How well do first-principles methods describe MoSi2-type Zr2Pd?

Lattice constant a
- calculated, DFT (PBEsol): 3.315 Å
- calculated, r2SCAN meta-GGA: 3.338 Å
- lab: 3.313 Å (C11b)
- lab: 3.299 Å (C11b)

Lattice constant c
- calculated, r2SCAN meta-GGA: 10.78 Å
- calculated, DFT (PBEsol): 10.61 Å
- lab: 10.916 Å (C11b)
- lab: 10.892 Å (diffraction)
- lab: 10.88 Å (C11b)

Volume
- calculated, DFT (PBE): 20.2 Å³/atom
- calculated, r2SCAN meta-GGA: 20.02 Å³/atom
- calculated, PET-OMAD-S (machine-learned potential): 19.39 Å³/atom
- calculated, MACE-MPA-0 (machine-learned potential): 20 Å³/atom
- calculated, r²SCAN+SOC: 20.01 Å³/atom
- calculated, EAM (force field): 21 Å³/atom
- calculated, r²SCAN-L: 20.19 Å³/atom
- calculated, vdW-DF2: 21.49 Å³/atom
- calculated, PET-OMat-S (machine-learned potential): 20.13 Å³/atom
- calculated, optB86b-vdW: 19.74 Å³/atom
- calculated, DFT (PBEsol): 19.41 Å³/atom
- calculated, HSE06 hybrid DFT: 19.99 Å³/atom
- calculated, r²SCAN+rVV10: 19.81 Å³/atom
- calculated, DFT-LDA: 18.96 Å³/atom
- lab: 19.87 Å³/atom (diffraction)